r2SCAN meta-GGA run on Mn6FeGaN2 (Fm-3m) finished: density of electronic states g(E) within roughly 0.2 eV on either side of the Fermi level = 0.562 states/eV per atom, spin polarisation of the electronic states near the Fermi level = -42.53 %, largest single-site spin moment (m_max) = 3.350 Bohr magnetons
MACE-MPA-0 (machine-learned potential) run on Ni2AuSn (P4/mmm, No. 123) (remark: without LO-TO splitting) finished: highest Γ-point phonon frequency = 186 cm^-1
Stillinger-Weber (force field) run on Zn2HgS2Te (I-4m2, No. 119) finished: elastic modulus C44 = 35.12 GPa, isotropic Poisson ratio (VRH) = 0.334, polycrystalline longitudinal elastic wave velocity vl = 4.546 km s⁻¹, vt (polycrystal) = 2.271 km s⁻¹, Debye temperature ΘD from the average sound velocity = 261.2 K
HSEsol run on Rh2Pt2Cu3 (C2/m), on the lattice of Co2Pt2Cu3 finished: theoretical band-gap energy = 0.00 eV
HISS run on C10H4Cl2N4S4 (P21/c) finished: theoretical band-gap energy = 1.67 eV
B1WC run on CaReF6 (R-3, No. 148), -2.4% uniaxial deformation along [0001] (remark: doubtful: the cell may not be fully relaxed) finished: onset of the high-absorption region (α ≥ 10/μm) = 7.615 eV, spectral reflectance at 589 nm = 3.220 %, n(589 nm) = 1.437, n(193 nm) = 1.582, extinction coefficient κ (λ = 193 nm) = 0.002
HISS run on Rb2I3BrF2 (I4mm) finished: theoretical minimum vertical band gap = 2.882 eV, hole effective mass (harmonic mean over directions) = 1.174 m0
GGA-PBEsol run on CuV2O6 (P-1, No. 2) (remark: doubtful: the cell's symmetry or starting geometry may have kept it from a lower structure) finished: unit cell dimension a = 3.590 Å, b-axis length = 4.956 Å, c = 6.727 Å, ρ = 3.829 g/cm³ [experimental value: a = 3.543 Å (diffraction, on the paper's own axes)]
GGA-PBEsol run on Sn5S6 (C2/m, No. 12) finished: formation energy per atom = -0.43 eV atom⁻¹
MS1 run on MgLa3Ru (Pm-3m, No. 221), (001) in-plane biaxial strain of +0.5% finished: density of electronic states g(E) within roughly 0.2 eV on either side of the Fermi level = 0.915 states/eV per atom, energy relative to the unstrained structure = 0.354 meV/atom, mean in-plane stress σ∥ (positive = tensile) = 0.412 GPa
HISS run on Nb3VCrN5 (R3m) finished: theoretical band-gap energy = 0.00 eV
DFT-LDA run on B2 RhTi finished: V/N = 14.1 Å3/atom [experimental value: RhTi (P4/mmm): volume = 14.95 Å³/atom (diffraction)]
PET-OMat-S (machine-learned potential) run on Rh4AuIn3 (P4/mmm, No. 123) finished: polycrystalline shear modulus in the Voigt-Reuss-Hill approximation = 56.21 GPa, polycrystalline Young's modulus (Hill) = 150.3 GPa, elastic modulus C11 = 249.2 GPa, elastic modulus C12 = 78.69 GPa, elastic modulus C13 = 132.6 GPa, elastic modulus C33 = 193.9 GPa
r2SCAN meta-GGA run on Y4InGaN2 (P-6m2, No. 187) finished: bulk modulus K = 93 GPa
PET-OMAD-S (machine-learned potential) run on ZnSnAs2 (Ama2) finished: vt (polycrystal) = 2.262 km s⁻¹, Debye temperature ΘD from the average sound velocity = 256.7 K [experimental value: ZnSnAs2 (I-42d): transverse speed of sound = 2.49 km/s, Debye temperature = 271 K (from data near 4 K, thermal conductivity)]
r2SCAN meta-GGA run on B4PAsSb2 (Pmm2) finished: effective mass of electrons = 0.33 m0
SevenNet-l3i5 (machine-learned potential) run on NaYIn2I6 (R3, No. 146) finished: polycrystalline shear modulus in the Voigt-Reuss-Hill approximation = 3.24 GPa, polycrystalline Young's modulus (Hill) = 8.56 GPa, elastic modulus C11 = 13.16 GPa, elastic modulus C12 = 7.43 GPa, elastic modulus C13 = 5.11 GPa, elastic modulus C33 = 10.59 GPa
HSE06 hybrid DFT run on NaZr2Cl6 (P-31m, No. 162) finished: theoretical band-gap energy = 0.00 eV
r2SCAN meta-GGA run on Pd2Ni3In2 (C2/m, No. 12) finished: V/N = 14.4 Å3/atom
r2SCAN meta-GGA run on NiCo6Ge (P-6m2, No. 187) finished: density of electronic states g(E) within roughly 0.2 eV on either side of the Fermi level = 0.803 states/eV per atom, spin polarisation of the electronic states near the Fermi level = -59.96 %, polycrystalline shear modulus in the Voigt-Reuss-Hill approximation = 47.19 GPa, polycrystalline Young's modulus (Hill) = 130.8 GPa, elastic modulus C11 = 246.9 GPa, elastic modulus C12 = 215.2 GPa
r2SCAN+rVV10 run on InTeCl (C2/m, No. 12) (remark: doubtful: the cells may differ in a second way, such as a distortion that only some of them made, so their differences needn't come from the stated change) finished: theoretical minimum vertical band gap = 1.709 eV
MACE-MPA-0 (machine-learned potential) run on Li2ReSe3 (R-3c, No. 167) finished: V/N = 17.6 Å3/atom
PBEsol+DMFT run on Mg6Rh2Pt (P-3m1, No. 164), (0001) in-plane biaxial strain of +2% finished: largest paramagnetic-state d-shell local moment at long times = 0.021 Bohr magnetons, max. instantaneous d moment = 0.947 Bohr magnetons, quasiparticle mass renormalization = 1.040
TASK run on C10H6Cl2N2S2 (P-1, No. 2), 2 GPa finished: theoretical minimum vertical band gap = 2.991 eV